According to PBEsol, arsenopyrite-type FeAsSe has a V/N of 15.3 A^3/atom. According to r2SCAN, LaOs2B2 (I4/mmm) has a V/N of 16.4 A^3/atom. At the r2SCAN+rVV10 level, CsZrBr3 (P-6m2) shows a V/N of 32.5 A^3/atom. At the PBE level, TaLi₃S₄ (Pmn2₁, #31) shows a V/N of 22.2 A^3/atom. According to r2SCAN+rVV10, IrTeI (C2/m, #12) has a V/N of 28.0 A^3/atom. At the rev-vdW-DF2 level, (C4H4N2)(C2I2) (C2/m) shows a V/N of 15.7 A^3/atom. At the r2SCAN+U level, CrAgK₂Cl₆ (P-3m1, #164) shows a V/N of 27.5 A^3/atom. According to r2SCAN, Y3IrI3 (P21/m) has a V/N of 33.0 A^3/atom. At the r2SCAN+rVV10 level, LaTlO₂ (P-3m1, #164) shows a V/N of 19.1 A^3/atom. At the r2SCAN level, BaCdSn (P63/mmc) shows a V/N of 34.5 A^3/atom. According to r2SCAN, Ga₂Ca₂O₅ (Ima2, #46) has a V/N of 12.1 A^3/atom. According to r2SCAN+U, FeP₂O₆ (C2/c, #15) has a V/N of 11.7 A^3/atom. At the r2SCAN level, FeCo₂Se₄ (C2/m, #12) shows a V/N of 17.4 A^3/atom. At the r2SCAN level, Ti2Ni2Sn (P4/mbm) shows a V/N of 14.7 A^3/atom. According to r2SCAN, NiScSi₂ (Cmcm, #63) has a V/N of 14.0 A^3/atom. At the PBE level, Pd₂Hf₂Mg (P4/mbm, #127) shows a V/N of 19.3 A^3/atom. At the r2SCAN level, Al₃O₂ (P-3m1, #164) shows a V/N of 11.4 A^3/atom. At the r2SCAN level, Be₂YSi₂ (I4/mmm, #139) (spin-restricted) shows a V/N of 14.8 A^3/atom. According to r2SCAN+rVV10, AuKCs₂O₂ (P4₂/mnm, #136) has a V/N of 26.2 A^3/atom. According to PBE, Al₂MgSc₂Si₂ (C2/m, #12) has a V/N of 18.0 A^3/atom. According to r2SCAN, TiLu₂O₅ (C2/m, #12) has a V/N of 12.3 A^3/atom. At the r2SCAN level, ZrCr4P2 (P42/mnm) shows a V/N of 13.6 A^3/atom. At the r2SCAN level, Mg₂CaP₂ (P-3m1, #164) shows a V/N of 21.6 A^3/atom. At the PBE level, PdHgCs₂Cl₆ (I4/mmm, #139) shows a V/N of 32.2 A^3/atom. When it is measured, the volume is 30.03 Å³/atom (diffraction).